DFT results

PBEsol predicts that alpha-quartz SiO2 [P3221] has a volume per atom of 12.9 Å³/atom. Experiment gives it a volume of 13.03 Å³/atom (diffraction).
PET-OMAD-S (machine-learned potential) gives Cd2HgTe3 [I-4m2, No. 119] ((001) biaxial strain, ε = -0.8%) a volume per atom of 34.2 Å³/atom.
LAK predicts that BiPSe4 [Cmcm, No. 63] has a volume per atom of 32.8 Å³/atom.
PBE gives NiAs-type scandium monotelluride [P63/mmc, No. 194] ((0001) biaxial strain, ε = +1%) a volume per atom of 25.9 Å³/atom.
r2SCAN predicts that NbCd [Pmma] has a volume per atom of 19.1 Å³/atom.
GFN1-xTB (tight binding) gives ordered Si0.5Sn0.5 [C2/c, No. 15] ((001) biaxial strain, ε = +0.5%) a volume per atom of 26.8 Å³/atom.
PBE+U gives EuPtGa [Pnma] a volume per atom of 21.8 Å³/atom.
PBEsol gives HfGeSi2O8 [C2] a volume per atom of 17.2 Å³/atom.
PET-OMat-S (machine-learned potential) predicts that MoRe [Pm-3m, No. 221] (pressure: 16 GPa) has a volume per atom of 14.7 Å³/atom.
PW91 predicts that clinocervantite (antimony tetroxide) has a volume per atom of 13.5 Å³/atom. In the lab, it shows a volume of 12.66 Å³/atom (diffraction).
LDA predicts that ordered Ge0.5Si0.5SSe [C2, No. 5] (C2 atomic arrangement with 50% mixed pairs) has a volume per atom of 23.1 Å³/atom.
PBEsol gives TaVN [P4/nmm] a volume per atom of 11.4 Å³/atom.